Pb4S3Te [C2/m] / HSE06 / computed lowest direct bandgap 0.989 eV
tetragonal Pb3SnTi2O9 [No. 123], under 1.5 GPa / r²SCAN / computed lowest direct bandgap 2.109 eV
triclinic C6H12As2O8 [No. 2] / LDA / computed lowest direct bandgap 2.020 eV
orthorhombic ordered CdS0.25Se0.5Te0.25 [No. 38], under 4 GPa / HSE06 / computed lowest direct bandgap 1.174 eV
trigonal ordered Si0.5Sn0.5 [No. 156] / B1WC / computed lowest direct bandgap 1.114 eV
Ag2SnCl6 [R-3] / GW (G0W0 from r2SCAN) / computed lowest direct bandgap 4.109 eV
AgTlSiSe4 [I-4] / GGA-PBEsol / computed lowest direct bandgap 0.318 eV
monoclinic Ca2LaInS4 [No. 10] / HSE06 / computed lowest direct bandgap 1.141 eV
tetragonal ordered Zn0.5Hg0.5S0.25Se0.75 [No. 113] / HSE06 / computed lowest direct bandgap 0.967 eV / median ħω of optical transitions 5.591 eV
rhombohedral LaCrO3 [No. 167] / HSE06 / computed lowest direct bandgap 4.484 eV / max. atomic spin moment m_s 2.794 μB [expt.: LaCrO3 (Pnma): ordered moment = 2.49 μB (powder, for Cr, neutron diffraction); LaCrO3 (orthorhombic, Pnma): optical gap = 3.4 eV (optical measurement)]
rhombohedral NiPbH6 [No. 166], (10-10)-plane biaxial strain: -2.4% / TPSSh / computed lowest direct bandgap 3.081 eV
NaHS [P21/m] / r²SCAN / computed lowest direct bandgap 3.963 eV